DFT results

Compound & Symmetry & System & Functional & Remark & Result & observed \\
\hline
cubic caesium lead chloride & Pm-3m & - & BEEF-vdW & - & C33 47.7 GPa; C44 6.2 GPa; C66 6.2 GPa & C44 = 5.04 GPa (by ultrasound) \\
tantalum(III) chloride & C2/m & - & B3LYP & it relaxed far from the starting structure & a 6.356 Å; b-axis lattice constant 10.010 Å; lattice constant c 10.368 Å; crystallographic angle β 99.14 deg & - \\
shandite Co3Sn2S2 & - & - & BLYP & - & sound velocity, longitudinal 4.40 km s⁻¹; shear sound velocity 2.43 km s⁻¹; Debye temperature 311 K & - \\
Cr3B4 & Immm & - & vdW-DF-cx & - & a 2.931 Å; b-axis lattice constant 2.897 Å; lattice constant c 12.975 Å & a = 2.949, b = 2.992 Å (powder, X-ray diffraction, on the paper's own axes) \\
rubidium chlorate & R3m & - & HSE06+D3 & - & volume per atom 17.0 A^3/atom & volume = 17.51 Å³/atom (diffraction) \\
C15 ZrCo2 & - & - & optB86b-vdW & - & m_spin(Zr) 0.00 μB; m_spin(Co) 0.00 μB & - \\
vanadium aluminium carbide MAX phase & P6_3/mmc & - & revPBE & - & bulk modulus B 166 GPa & bulk modulus = 152 GPa (sound velocities) \\
C15 cerium dialuminide & - & - & SCAN & - & volume per atom 20.8 A^3/atom & volume = 21.74 Å³/atom (diffraction) \\
α-zirconium & P6_3/mmc & - & vdW-DF-cx & - & bulk modulus B 100 GPa & bulk modulus = 89.2 GPa \\
Ti2Ga & P63/mmc & - & OFR2 & - & volume per atom 15.7 A^3/atom & volume = 16.15 Å³/atom (diffraction) \\
orthorhombic Ag8SiS6 & - & - & r2SCAN-L & it relaxed far from the starting structure & a 15.163 Å; b-axis lattice constant 7.485 Å; lattice constant c 10.623 Å & a = 15.058, b = 7.436, c = 10.541 Å (298 K, powder XRD, on the paper's own axes) \\
Ba6SbB3S12 & P2_1/c & - & r2SCAN0 & - & calculated lowest direct bandgap 4.31 eV & - \\
hematite (iron sesquioxide) & - & - & r2SCAN+D3 & - & heat of formation -1.70 eV/atom & formation enthalpy = -822.2 kJ/mol (trigonal, 293 K) \\
KTA & Pna2_1 & - & PBE0 & of the electrons alone, at long wavelengths & refractive index (RI) 1.78; birefringence 0.0831 & size of the birefringence = 0.0863 (at 1064 nm) \\
β-lead difluoride & - & - & r2SCAN+D3 & - & a 5.904 Å & a = 5.927 Å (β, fluorite type) \\
Ba2TbNbO6 & I4/m & - & r2SCAN0 & - & heat of formation -3.42 eV/atom & - \\
rock-salt muriate of potash & - & on the r2SCAN+rVV10 structure & AFQMC, under hydrostatic pressure & in a supercell of 8 atoms, carried to the infinite crystal by the RPA & bulk modulus B 21 GPa & bulk modulus = 17.4 GPa (NaCl structure, 298 K, adiabatic) \\
fluorite-type strontium dichloride & Fm-3m & - & r2SCANh & - & heat of formation -2.87 eV/atom & formation enthalpy = -828.4 kJ/mol (298 K) \\
SmNbO4 & C2/c & - & r2SCANh & 4f levels left out & calculated lowest direct bandgap 5.19 eV & band gap = 4.95 eV (monoclinic fergusonite, powder, UV-vis diffuse reflectance) \\
lutetium manganite & P6_3cm & - & r2SCAN0 & - & m_spin(Mn) 3.28 μB & ordered moment = 3.7 μB (hexagonal YMnO3 type, for Mn, neutron diffraction) \\
B2 TiOs & Pm-3m & - & BLYP & - & heat of formation -0.76 eV/atom & - \\
MnWO4 & P2/c & - & r2SCAN+rVV10 & - & isotropic modulus of rigidity 59.9 GPa; polycrystalline Young's modulus E 158 GPa; polycrystalline Poisson's ratio ν 0.319; C11 210 GPa; C12 102 GPa; C13 114 GPa & - \\
Heusler Fe2VSn & - & - & r2SCAN meta-GGA & - & volume per atom 13.8 A^3/atom & volume = 13.23 Å³/atom (diffraction) \\
C14 HfAl2 & P63/mmc & - & DFT (PBEsol) & - & volume per atom 16.9 A^3/atom & - \\